* Er₂MgSi₂ [P4/mbm, #127]: r2SCAN volume per atom 21 A^3/atom
* CdBe₂Te₃ [Cmc2₁, #36]: r2SCAN volume per atom 26 A^3/atom
* scheelite HfGeO₄: r2SCAN volume per atom 10 A^3/atom [experimental value: volume = 10.34 Å³/atom (diffraction)]
* Y2Mo3Si4 [P21/c]: r2SCAN volume per atom 17 A^3/atom
* EuTi2Sb2O [P4/mmm]: r2SCAN volume per atom 22 A^3/atom
* HfZrC [Imma, #74]: r2SCAN volume per atom 17 A^3/atom
* TaSiAs [P4/nmm, #129]: r2SCAN volume per atom 16 A^3/atom [experimental value: volume = 16.03 Å³/atom (diffraction)]
* PdCrO₂ delafossite: r2SCAN volume per atom 11 A^3/atom
* V₄MoMn [P4/mmm, #123]: r2SCAN volume per atom 13 A^3/atom
* Ag₂SiTe₃ [Imm2, #44]: r2SCAN+rVV10 volume per atom 30 A^3/atom
* MgCd₂S₃ [Cmc2₁, #36]: r2SCAN volume per atom 24 A^3/atom
* BaY₂Si₂O₇F₂ [P-1, #2]: r2SCAN volume per atom 13 A^3/atom [experimental value: volume = 13.37 Å³/atom (293 K, diffraction)]
* ZrPdAu₂ [Pmmn, #59]: r2SCAN volume per atom 17 A^3/atom
* RaGeS₃ [P2₁/c, #14]: r2SCAN+rVV10 volume per atom 28 A^3/atom
* Dy2FeGa6 [Fm-3m]: r2SCAN volume per atom 18 A^3/atom
* Ba₃Hf₂O₇ [I4/mmm, #139]: r2SCAN volume per atom 16 A^3/atom